DFT results

formula	space group	system	measured	theory	remark	atomic volume [Å3/atom]
monoclinic ordered Mg$_{0.2}$Zn$_{0.8}$O	C2/m	-	-	r2SCAN+D4	-	9.6
LaTaO4	C2/m	-	LaTaO4 (Cmc21): volume 13.61 Å³/atom (diffraction)	AM05	-	16.6
tetragonal Sr$_2$SnTiO$_6$	P4/mmm	-	-	MACE-MPA-0 (machine-learned potential)	-	13.0
Heusler MnCo$_2$Si	Fm$\bar{3}$m	-	volume 11.09 Å³/atom (diffraction)	DFT (PBEsol)	-	10.7
tetragonal PbTiO3	P4mm	-	volume 12.62 Å³/atom (298 K, diffraction)	DFT (PBEsol)	-	12.6
spinel MgRh$_2$O$_4$	-	-1% uniaxial strain along [001]	unstrained MgRh2O4 (Fd-3m): volume 11.08 Å³/atom (diffraction)	PET-OMat-S (machine-learned potential)	-	11.4
orthorhombic AgCu$_3$Ni$_2$Sn$_2$	Pmm2	-	-	r2SCAN meta-GGA	-	14.3
rhombohedral ordered In$_{0.5}$Ga$_{0.5}$AlO$_3$	R32	R32 order with 100% unlike pairs	-	DFT (PBEsol)	-	9.9
tetragonal Pb$_4$Sb$_2$O	I4/mmm	-	-	SevenNet-l3i5 (machine-learned potential)	-	29.3
cubic TiSi$_2$	Fm$\bar{3}$m	-	TiSi2 (Fddd): volume 14.14 Å³/atom (diffraction)	DFT (PBE)	-	17.6
NaBr	P63/mmc	started as P-62m	NaBr (Fm-3m): volume 26.65 Å³/atom (305 K, diffraction)	PET-MAD-S 1.6 (machine-learned potential)	-	27.1
ZnTe	-	-0.8% biaxial strain in the (001) plane	unstrained ZnTe (F-43m): volume 28.22 Å³/atom (diffraction)	bond-order (force field)	-	27.2
rhombohedral ZrSSe	R3m	-	-	r2SCAN+D3(BJ)	-	24.0
8H-ZnS	-	-1.2% biaxial strain in the (0001) plane	unstrained ZnS (8-layer polytype, P63mc): volume 19.71 Å³/atom (diffraction)	r2SCAN meta-GGA	-	19.2
rhombohedral ordered Ga$_{1.5}$Al$_{0.5}$O$_3$	R3	-	-	DFT (PBE)	-	9.8
monoclinic Sb$_2$Se$_3$	C2/m	-	Sb2Se3 (Pnma): volume 27.09 Å³/atom (diffraction)	SevenNet-l3i5+D3(BJ) (machine-learned potential)	-	26.0
CuAu-I ordered InGaAs2	P-4m2	-	-	SevenNet-l3i5+D3(BJ) (machine-learned potential)	-	25.7
trigonal Ta$_2$NbCo$_8$Al	P3m1	-	-	DFT (PBE)	-	12.4
orthorhombic WMoC	Pnc2	+3% uniaxial strain along [100]	-	r2SCAN meta-GGA	-	12.6
monoclinic InBN$_2$	Cm	-	-	MACE-MPA-0 (machine-learned potential)	-	11.8
HAuO2	Pa-3	-	-	DFT (PBEsol)	-	9.3
NaSc2FeO6	R-3	-	-	DFT-LDA	-	10.9
orthorhombic ordered Ta$_{0.5}$Nb$_{0.5}$N	Pmm2	-	-	PET-OMAD-S (machine-learned potential)	-	10.7
Fe7Ru	P-6m2	at 4 GPa	-	SCAN	doubtful	10.2
tetragonal ordered HgSe$_{0.5}$Te$_{0.5}$	P$\bar{4}$m2	-	-	DFT (PBEsol)	-	31.7
cubic ordered Hf$_{0.25}$Ti$_{0.75}$N	Pm$\bar{3}$m	-	-	DFT (PBE)	-	10.3
orthorhombic ordered Cd$_{0.4}$Zn$_{0.6}$Se$_{0.8}$Te$_{0.2}$	Imm2	-3% biaxial strain in the (001) plane	-	Stillinger-Weber (force field)	-	25.0
VNbO4	Imm2	-	-	DFT (PBE)	-	18.1
tetragonal K$_3$Co$_2$Cl$_7$	I4/mmm	-	-	DFT (PBE)	-	25.1
Mg2CdZn5Te8	R3m	-	-	DFT (PBE)	-	31.5
trigonal BAl$_2$NP$_2$	P3m1	-	-	PET-MAD-S 1.6+D3(BJ) (machine-learned potential)	-	13.9
Si6GeC5	P31m	-3% uniaxial strain along [11-20]	-	r2SCAN meta-GGA	-	11.5